Q: What does r2SCAN give for Si5Ge3Sn2 (space group R3m) (+1.2% uniaxial strain along [0001])?
A: The V/N is 23.8 Å³ per atom.

Task: estimate the non-SCC DFTB (tight binding) result for alpha-quartz SiO2 (space group P3221) (+1% strain applied along the [0001] axis).
Answer: V/N 12.4 Å³ per atom
When unstrained SiO2 (P3221) is measured, the volume is 12.56 Å³/atom (diffraction).

Q: What does PET-OMat-S (machine-learned potential) give for YNbO4 (space group Cmmm)?
A: The V/N is 13.7 Å³ per atom.
In the lab, YNbO4 (C2/c) shows a volume of 12.22 Å³/atom (diffraction).

Q: What does PBE give for HoNi4Si2 (space group Pnnm)?
A: The V/N is 13.5 Å³ per atom.